Simulation summary

We ran PET-OMAD-S (machine-learned potential) on MoPd (space group No. 51) ((100) biaxial strain, ε = +3%) and found that its mean atomic volume is 15.2 Å³/atom.
When Ta2Ir5RuC4 (space group I4/mmm) is calculated with DFT-r2SCAN, the mean atomic volume is 11.7 Å³/atom.
We ran DFT-r2SCAN on ordered Cs0.5K0.5InF3 (space group No. 146) ((10-10) biaxial strain, ε = +2.4%) and found that its mean atomic volume is 19.8 Å³/atom.
We ran SevenNet-0 (machine-learned potential) on Sn3SeTe2 (space group No. 139) (under an applied pressure of 4 GPa) and found that its mean atomic volume is 28.6 Å³/atom.
When rock-salt MgSe (space group No. 225) (under an applied pressure of 2 GPa) is calculated with TPSS, the mean atomic volume is 20.1 Å³/atom.
When CaPt2Au4 (space group No. 139) (uniaxial strain ∥ [110]: +2.4%) is calculated with DFT-r2SCAN, the mean atomic volume is 18.7 Å³/atom.
We ran SevenNet-0+D3(BJ) (machine-learned potential) on ordered PbZr0.5Ti0.5O3 (space group No. 123) and found that its mean atomic volume is 13.6 Å³/atom.
When Hf8Pt (space group No. 139) is calculated with DFT-r2SCAN, the mean atomic volume is 21.0 Å³/atom.
We ran PET-OMat-S (machine-learned potential) on Mn5Al6 (space group No. 71) and found that its mean atomic volume is 13.8 Å³/atom.
When CdTe (space group I4/mmm) is calculated with SCAN+rVV10, the mean atomic volume is 31.7 Å³/atom. Experimentally, CdTe (F-43m) has a volume of 34.01 Å³/atom (diffraction).
When MgTi3N (space group No. 221) is calculated with PET-OMat-S (machine-learned potential), the mean atomic volume is 14.8 Å³/atom.
We ran DFT-PBEsol on Ti2CrCoPt2Al2 (space group No. 115) and found that its mean atomic volume is 13.6 Å³/atom.
We ran DFT-r2SCAN on TaW2Ti4V2 (space group No. 12) and found that its mean atomic volume is 16.0 Å³/atom.
We ran DFT-r2SCAN on WZn12 (space group No. 204) and found that its mean atomic volume is 15.2 Å³/atom.
When MgGaSiN3 (space group No. 9) ((001) biaxial strain, ε = +2%) is calculated with DFT-HSE06, the mean atomic volume is 11.1 Å³/atom.
When B5PAs2Sb2 (space group No. 44) is calculated with MS2, the mean atomic volume is 14.8 Å³/atom.
We ran DFT-r2SCAN on AgAlSe2 (space group No. 8) and found that its mean atomic volume is 25.1 Å³/atom. When AgAlSe2 (I-42d) is measured, the volume is 23.83 Å³/atom (diffraction).
We ran HSE06+D3 on La2GeBr2 (space group No. 164) and found that its mean atomic volume is 34.0 Å³/atom.
We ran DFT-r2SCAN on CrSi (space group No. 198) (uniaxial strain ∥ [110]: -4.5%) and found that its mean atomic volume is 11.6 Å³/atom. In the lab, unstrained CrSi (P213) shows a volume of 12.33 Å³/atom (diffraction).
We ran DFT-PBEsol on Ti4C3 (space group No. 166) and found that its mean atomic volume is 11.2 Å³/atom.
When Ir4Cu3Al (space group No. 139) is calculated with DFT-r2SCAN, the mean atomic volume is 13.0 Å³/atom.
When SrSnO3 (space group No. 74) (under an applied pressure of 7.5 GPa) is calculated with PET-MAD-S 1.6 (machine-learned potential), the mean atomic volume is 12.7 Å³/atom. Experimentally, SrSnO3 (Pnma) at ambient pressure has a volume of 13.13 Å³/atom (diffraction).
When Pd8Sn3 (space group No. 12) (uniaxial strain ∥ [100]: +3%) is calculated with r2SCAN+D3(BJ)-ATM, the mean atomic volume is 16.1 Å³/atom.
When PbHgTe2 (space group No. 12) is calculated with DFT-r2SCAN, the mean atomic volume is 31.6 Å³/atom.
When Zr2Ti2Ru3N7 (space group No. 160) ((0001) biaxial strain, ε = -1%) is calculated with DFT-HSE06, the mean atomic volume is 10.0 Å³/atom.
We ran DFT-PBEsol on Al3B4N6As (space group No. 160) ((0001) biaxial strain, ε = +1.6%) and found that its mean atomic volume is 9.2 Å³/atom.
When Cs3SF (space group No. 221) is calculated with WC, the mean atomic volume is 34.7 Å³/atom.
We ran DFT-PBEsol on HfTiGe (space group No. 129) and found that its mean atomic volume is 17.2 Å³/atom.
When KInSe2 (space group No. 122) is calculated with DFT-PBEsol, the mean atomic volume is 31.7 Å³/atom. When KInSe2 (C2/c) is measured, the volume is 31.17 Å³/atom (diffraction).
We ran DFT-PBEsol on Co4Pd4PtNi4 (space group No. 87) and found that its mean atomic volume is 12.2 Å³/atom.
When Ba2PtNiS6 (space group No. 225) (under an applied pressure of 3 GPa) is calculated with DFT-PBEsol, the mean atomic volume is 19.8 Å³/atom.
When zircon ScVO4 (uniaxial strain ∥ [001]: -1.2%) is calculated with DFT-PBEsol, the mean atomic volume is 11.6 Å³/atom. As measured, unstrained ScVO4 (I41/amd) has a volume of 11.72 Å³/atom (diffraction).